Within DFT (PBE), B27 iron monoboride (biaxially strained by +2.4% in the (100) plane) is found to have a density of states within about 0.2 eV of the Fermi level of 0.861 states/eV per atom, a spin polarisation near the Fermi level of -72.20 %, a largest spin moment on one atom of 1.202 μB, an energy relative to the unstrained cell of 11.47 meV/atom and a mean in-plane stress, positive in tension of 9.420 GPa. Experiment gives unstrained FeB (Pnma) an ordered moment of 1.1 μB (for Fe, 4 K, magnetisation).